orthorhombic SrLuCuTe3 in Cmcm, no. 63 was studied in r²SCAN, where its volume equals 29.2 Å³ per atom.
orthorhombic Sb2O2Te in Fmm2, no. 42 was studied in r²SCAN, where its volume equals 22.9 Å³ per atom.
hexagonal CaB3C3 in P-62m, no. 189 was studied in PBEsol, where its volume equals 11.8 Å³ per atom.
tetragonal Ag2MgGeTe4 in I-4, no. 82 was studied in r²SCAN+rVV10, where its volume equals 31.4 Å³ per atom.
Within r²SCAN, rhombohedral ordered K0.5Na0.5BO2 in R-3, no. 148 is found to have a volume of 12.5 Å³ per atom.
In the lab, SnSe2 (P-3m1) shows a volume of 25.74 Å³/atom (diffraction). 1T-SnSe2 was studied in HSE06+D3, where its volume equals 24.6 Å³ per atom.
trigonal KAcPo2 in P3m1, no. 156 was studied in r²SCAN+rVV10, where its volume equals 48.9 Å³ per atom.
Within r²SCAN+rVV10, monoclinic Th2Sb2AsS in P2_1/m, no. 11 is found to have a volume of 25.7 Å³ per atom.